DFT results

## ferberite (iron tungstate)
vdW-DF2 results
ΔE_f: -2.13 eV atom⁻¹
experimental value: formation enthalpy = -1.9951 eV/atom (298 K)

## B20 rhenium monosilicide
rev-vdW-DF2 results
ΔE_f: -0.26 eV atom⁻¹
experimental value: formation enthalpy = -42.6 kJ/mol (298 K)

## Bi2Hg3S2Cl8 (C2/m)
BEEF-vdW results
ΔE_f: -0.79 eV atom⁻¹

## Nb3Br8 (R-3m)
revPBE results
remark: it relaxed far from the starting structure
ΔE_f: -0.91 eV atom⁻¹

## Os2Si3 (Pbcn)
PBEsol results
ΔE_f: -0.50 eV atom⁻¹
experimental value: formation enthalpy = -49.5 kcal/mol, or -0.429 eV/atom (298 K)

## NaCl-type lanthanum monotelluride
RPBE results
ΔE_f: -1.56 eV atom⁻¹
experimental value: formation enthalpy = -279.2 kJ/mol (298 K, Knudsen effusion mass spectrometry)

## MnP-type IrSi (Pnma)
r2SCAN+rVV10, corrected for spin-orbit coupling results
ΔE_f: -0.70 eV atom⁻¹
experimental value: formation enthalpy = -129 kJ/mol

## calcite-type vanadium borate
PBE+D3 results
ΔE_f: -2.31 eV atom⁻¹